{"formula": "1T-PtSe2", "sg": "P-3m1, #164", "xc": "LDA", "volume [Å³/atom]": 19.5, "measured": "volume = 20.18 Å³/atom (diffraction)"}
{"formula": "cubic Be4TeO7", "sg": "F-43m, #216", "case": "(111) biaxial strain, ε = -0.5%", "xc": "PBEsol", "volume [Å³/atom]": 9.1, "measured": "unstrained Be4TeO7 (F-43m): volume = 9.06 Å³/atom (diffraction)"}